Simulation summary

Compound & Symmetry & Case & Theory & Remark & Result & observed \\
\hline
tetragonal Fe$_{6}$PdNi & #123 & - & DFT-LDA & - & net spin moment 2.09 μB/atom & - \\
PbGe5 & P21 & +2% biaxial strain in the (001) plane, other dimensions held & DFT (PBEsol) & - & mean nearest-neighbor separation 2.557 Å; shortest Pb nearest-neighbour distance 2.807 Å; longest center-to-vertex distance in the Pb coordination polyhedron 2.869 Å & - \\
orthorhombic HfVSiGe & #25 & +1.2% biaxial strain in the (001) plane & DFT (PBEsol) & - & unit-cell edge length a 2.997 Å; b-axis length 8.421 Å; lattice parameter c 5.032 Å; theoretical density 8.633 g/cm3; mean nearest-neighbor separation 2.632 Å; shortest Hf nearest-neighbour distance 2.841 Å & - \\
Na2SnHfO4 & Cm & - & rev-vdW-DF2 & - & average volume per atom 15.6 Å3/atom & - \\
3R-WSe2 & R3m & - & HSEsol & - & calculated lowest direct bandgap 1.918 eV & WSe2 (P63/mmc): smallest direct gap = 1.69 eV (as the energy of the A exciton, extrapolated to 0 K, by reflectance contrast spectroscopy, on a flake 20 nm thick) \\
YSc3AlN5 & Cm & - & DFT (PBE) & - & enthalpy of formation -1.68 eV atom⁻¹ & - \\
trigonal ZnGe$_{2}$HfO$_{5}$ & #156 & - & rVV10 & - & G$_{H}$ 15.31 GPa; isotropic Young's modulus in the Voigt–Reuss–Hill (VRH) scheme 41.79 GPa; C$_{11}$ 180.1 GPa; C$_{12}$ 100.1 GPa; C$_{13}$ 18.87 GPa & - \\
orthorhombic Fe$_{3}$NiB$_{2}$ & #42 & +2.4% shear strain between [100] and [010] & DFT (PBE) & - & net spin moment 1.05 μB/atom & - \\
CdNiO2 & R-3m & -1.2% biaxial strain in the (0001) plane & PBE+U & - & largest local magnetic moment (spin contribution) 1.722 μB; elastic strain energy 2.426 meV per atom; mean in-plane stress (negative in compression) -3.035 GPa & - \\
InAuSb2 & P3m1 & - & PET-OMat-S (machine-learned potential) & - & C$_{44}$ 5.53 GPa; polycrystalline Poisson's ratio ν (Hill average) 0.424; polycrystalline P-wave velocity 2.739 km/s; polycrystalline transverse sound velocity 0.995 km/s; elastic-constant Debye temperature T$_{D}$ 104.8 K & - \\
tetragonal CoPtCuNi & #99 & on the lattice of CoPtPdNi & WC & - & net spin moment 0.63 μB/atom & - \\
orthorhombic NbWO$_{4}$ & #65 & - & DFT-LDA & doubtful: it includes the strain energy of another functional's geometry & enthalpy of formation -2.73 eV atom⁻¹ & - \\
trigonal PbMgSSe & #156 & - & DFT (PBE) & - & calculated band gap 0.70 eV & - \\
rhombohedral antimony selenide & #166 & - & PBE+D3(BJ) & - & average volume per atom 26.2 Å3/atom & Sb2Se3 (Pnma): volume = 26.92 Å³/atom (diffraction) \\
trigonal ordered GaAs$_{0.5}$Sb$_{0.5}$ & #156 & - & DFT (PBEsol) & - & theoretical density 5.447 g/cm3; mean nearest-neighbor separation 2.508 Å; unit-cell edge length a 4.155 Å; lattice parameter c 6.853 Å; mean bond length between the Ga site and its 4 nearest neighbours 2.555 Å & - \\
trigonal ordered InTe$_{0.5}$Se$_{0.25}$S$_{0.25}$ & #156 & - & PBE+D3(BJ) & - & enthalpy of formation -0.38 eV atom⁻¹ & - \\